hexagonal GePdW [P-62m] was studied in DFT-PBE, where its volume equals 15.4 Å³/atom.

Within DFT-PBEsol, rhombohedral CuNi2Ru [R3m] (in the CoNi2Cu lattice) is found to have a mean distance to the nearest neighbour of 2.422 Å and a mean distance from the Ru site to its 12 nearest neighbours of 2.496 Å.

orthorhombic Ni3Ru [Pmmn] was studied in DFT-PBE, where its density of states within about 0.2 eV of the Fermi level equals 1.781 states/eV per atom.

A freestanding sheet of indium monosulfide (in the InSe lattice) was studied in PBE+D2, where its electron affinity equals 4.71 eV.

Within MACE-MPA-0 (machine-learned potential), Ti3MoCN3 [Amm2] (remark: without LO-TO splitting) is found to have a highest zone-center phonon frequency of 608 cm-1.

Within rev-vdW-DF2, Hf2ZrNbO8 [Amm2] (+1% biaxial strain in the (010) plane, other dimensions held) (remark: doubtful: the average over energy may be far from the value at the Fermi level itself, and can even change the other way) is found to have a density of states within about 0.4 eV of the Fermi level of 0.301 states/eV per atom.

A freestanding sheet of CdO2Sn (in the PbSnO2 lattice) was studied in HSE06@PBE, where its ionization energy equals 5.00 eV.

orthorhombic MoW [Cmme] (-1.6% (001) biaxial strain) was studied in EAM (force field) (remark: without LO-TO splitting), where its highest zone-center phonon frequency equals 271 cm-1.

Within PBE+D3(BJ), orthorhombic O6Sn5Zn [Pmm2] is found to have a lattice constant a of 3.826 Å, a lattice constant b of 11.61 Å, a lattice constant c of 4.712 Å, a density of 5.987 g/cm³ and a mean distance to the nearest neighbour of 2.159 Å.

Within MACE-MPA-0 (machine-learned potential), trigonal Al2Co2Ga [P3m1] is found to have a shear modulus (Hill average) of 69.69 GPa, a Young's modulus (Hill average) of 177.5 GPa, an elastic constant C11 of 212.6 GPa, an elastic constant C12 of 82.18 GPa, an elastic constant C13 of 77.30 GPa and an elastic constant C33 of 285.3 GPa.

monoclinic S3Se2Zn5 [Cm] was studied in DFT-PBE, where its mean electron effective mass equals 0.13 m_e.

Within WC, orthorhombic CuNi3 [Cmmm] (remark: doubtful: it includes the strain energy of another functional's geometry) is found to have a formation energy of 0.04 eV/atom.

A freestanding sheet of tantalum diselenide was studied in DFT-PBE, where its work function equals 4.65 eV.

Within DFT-PBEsol, monoclinic AsNiO6V [Cc] is found to have a largest spin moment on one atom of 1.496 μB.

monoclinic titanium monoxide was studied in DFT (r2SCAN), where its shortest distance from O to its first shell of neighbours equals 1.987 Å and its longest distance from O to its first shell of neighbours equals 2.144 Å.

Within PBE+D3(BJ), orthorhombic CeORbSe [Pmm2] is found to have a density of states within about 0.2 eV of the Fermi level of 1.224 states/eV per atom, a mean Fermi velocity of 0.451 10⁵ m/s, a spin polarisation near the Fermi level of 97.87 % and a largest spin moment on one atom of 0.869 μB.

Within MACE-MPA-0 (machine-learned potential), orthorhombic KO6ScZr2 [Pmm2] is found to have a shear modulus (Hill average) of 25.54 GPa, a Young's modulus (Hill average) of 70.53 GPa, a Poisson's ratio (Hill average) of 0.381, a longitudinal speed of sound in a polycrystal of 5.715 km/s, a transverse speed of sound in a polycrystal of 2.507 km/s and an elastic Debye temperature of 343.1 K.

tetragonal Cr4ErGa8 [I4/mmm] was studied in DFT-PBE, where its lattice constant a equals 8.874 Å and its lattice constant c equals 5.086 Å.

When Au (Fm-3m) at ambient pressure is measured, the volume is 16.88 Å³/atom (293 K, diffraction). face-centered cubic gold (4 GPa) was studied in DFT-PBE, where its volume equals 17.4 Å³/atom.

Within DFT-PBEsol, tetragonal Ge5STe4 [I4/mmm] is found to have a volume of 24.5 Å³/atom.

Within DFT (r2SCAN), tetragonal Br4CCd4 [I4/mmm] is found to have a density of 6.571 g/cm³, a mean distance to the nearest neighbour of 2.671 Å, a lattice constant a of 4.937 Å, a lattice constant c of 16.20 Å and a mean distance from the Br site to its 4 nearest neighbours of 2.990 Å.

Within DFT-PBE, rhombohedral NbZr [R-3m] is found to have a density of 7.381 g/cm³, a mean distance to the nearest neighbour of 3.079 Å, a lattice constant a of 3.086 Å, a lattice constant c of 15.07 Å and a mean distance from the Zr site to its 12 nearest neighbours of 3.083 Å.

orthorhombic aluminum niobate [Cmmm] (+1% uniaxial strain parallel to [001]) was studied in HSE06@PBE, where its computed band gap equals 3.51 eV.

SnGe2O6 [C2] was studied in DFT (r2SCAN), where its mean electron effective mass equals 0.40 m_e.